Q: What does PET-OMAD-S (machine-learned potential) give for Zn2SbBr (P-4m2)?
A: The lowest zone-center optical phonon frequency (negative if imaginary) is 42.45 cm⁻¹.

Task: estimate the DFT (PBEsol) result for RuRh4Al5 (P4/mmm).
Answer: lowest zone-center optical phonon frequency (negative if imaginary) 80.92 cm⁻¹, 300 K lattice-scattering resistivity in the basal plane 5.530 μΩ cm, ρc (phonon-limited, 300 K) 5.161 μΩ cm, e-ph coupling constant 0.104 and mean free path le of conduction electrons at 300 K 44.94 nm

Task: estimate the PET-OMAD-S (machine-learned potential) result for Pt2ZnCu5 (I4/mmm).
Answer: ΔEf -0.22 eV/atom

Q: What does PBEsol+D3(BJ) give for β-TeO3 (-4.5% biaxial strain in the (11-20) plane)?
A: The mean atomic volume is 10.6 Å³/atom.
In experiments on unstrained TeO3 (R-3c), the volume is 11.35 Å³/atom (diffraction).

Q: What does DFT (r2SCAN) give for L1₂-ordered Pd3Ag (-1.5% biaxial strain in the (001) plane)?
A: The mean atomic volume is 15.3 Å³/atom.

Q: What does HISS give for AlTe (Fm-3m)?
A: The computed band gap is 0.00 eV.

Q: What does PET-OMat-S (machine-learned potential) give for Lu6AlGaN2 (Fm-3m)?
A: The Voigt–Reuss–Hill shear modulus is 72.37 GPa, the E_VRH is 173.2 GPa, the stiffness matrix element C11 is 194.9 GPa, the stiffness matrix element C12 is 45.09 GPa, the stiffness matrix element C44 is 70.71 GPa and the νH is 0.196.

Q: What does r2SCAN+rVV10 give for AlN (P4_2/mnm) (at 3 GPa)?
A: The mean atomic volume is 10.6 Å³/atom.
When AlN (P63mc) at ambient pressure is measured, the volume is 10.43 Å³/atom (diffraction).

Q: What does DFT (PBEsol) give for PbCdSn2Se4 (Pmmm) (+1.12% shear strain between [100] and [010]) (remark: without LO-TO splitting)?
A: The highest Γ-point phonon frequency is 145 cm⁻¹.

Q: What does DFT (r2SCAN) give for BaSe2S (Cc) (remark: doubtful: it relaxed to a cell whose proportions differ from the given one's by over 8%)?
A: The mean atomic volume is 33.9 Å³/atom.

Q: What does vdW-DF give for Ni3In (P63/mmc)?
A: The D(E) averaged from about 0.2 eV below to about 0.2 eV above EF is 1.409 states/eV per atom and the max. atomic spin moment ms is 0.000 Bohr magnetons.

Q: What does DFT (r2SCAN) give for CuInSe2 (P-4m2) (+1.5% biaxial strain in the (001) plane)?
A: The unit cell dimension a is 4.188 Å, the unit-cell edge length c is 5.662 Å, the calculated density is 5.623 g/cm³, the average nearest-neighbour interatomic distance is 2.483 Å, the shortest bond length from Se to its first coordination sphere is 2.435 Å and the largest Se–ligand distance in the first coordination shell is 2.628 Å.
When unstrained CuInSe2 (chalcopyrite, I-42d) is measured, the density is 5.77 g/cm³.

Q: What does DFT (r2SCAN) give for Sn2Pb3Si3 (Amm2)?
A: The Pb–neighbour distance averaged over the 4 closest atoms is 2.785 Å.

Task: estimate the rMS-RPBEl result for hcp Co (+4.5% shear strain between [1-100] and [0001]).
Answer: D(E) averaged from about 0.2 eV below to about 0.2 eV above EF 0.714 states/eV per atom, ⟨vF⟩ 3.702 10⁵ m/s and spin polarization ratio near the Fermi energy -60.39 %

Q: What does PET-OMat-S (machine-learned potential) give for Na2TlPS4 (I-42m)?
A: The lowest zone-center optical phonon frequency (negative if imaginary) is 32.58 cm⁻¹.

Q: What does DFT (r2SCAN) give for PdNi2ZnCd2 (I4mm)?
A: The calculated density is 9.859 g/cm³, the average nearest-neighbour interatomic distance is 2.627 Å, the unit cell dimension a is 4.118 Å, the unit-cell edge length c is 20.42 Å, the Zn–neighbour distance averaged over the 13 closest atoms is 2.752 Å and the Cd–neighbour distance averaged over the 13 closest atoms is 2.806 Å.